Compound  Space group  System  Theory  Calculated min. direct gap [eV]  expt.
(10-10) AcNaPo2 surface  No. 166  8.3 Å thick layer  PBEsol  0.985  -
(010) arsenopyrite-type FeAsSe surface  -  5.8 Å thick layer  HISS  1.510  bulk FeAsSe (arsenopyrite type, P21/c): band gap 0.6 eV (ceramic, thermal gap, from data at 600-900 K, resistivity versus temperature)
Ge4SSe3  No. 36  -  rev-vdW-DF2  0.939  -
barium aluminum titanium oxide BaAl2Ti2O8  No. 147  (10-11)-oriented surface, 8.2 Å thick layer  HSE06  5.764  -
stishovite (SiO2)  No. 136  -  r²SCAN+D3(BJ)  6.637  optical gap 8.75 eV (single crystal, 290 K, optical absorption threshold)
cadmium tin oxide Cd2SnO4  No. 12  (100)-oriented surface, 10.0 Å thick layer  mBEEF  1.328  -
(100) Sn2Pb3Se2Te3 surface  No. 12  6.4 Å thick layer  LDA  0.259  -
Mo2SSe3  No. 26  -  HISS  1.841  -
(11-20) Zn4SSe3 surface  No. 156  9.8 Å thick layer  PBEsol  2.097  -
(11-20) GaBP2 surface  No. 156  5.2 Å thick layer  HSE06  0.940  -
cobalt vanadium oxide CoVO4  No. 12  (001)-oriented surface, 17.8 Å thick layer  r²SCAN+rVV10  0.673  -
Mg2CdHgSe4  Cm  (010) surface, 6.4 Å film  HISS+SOC  2.949  -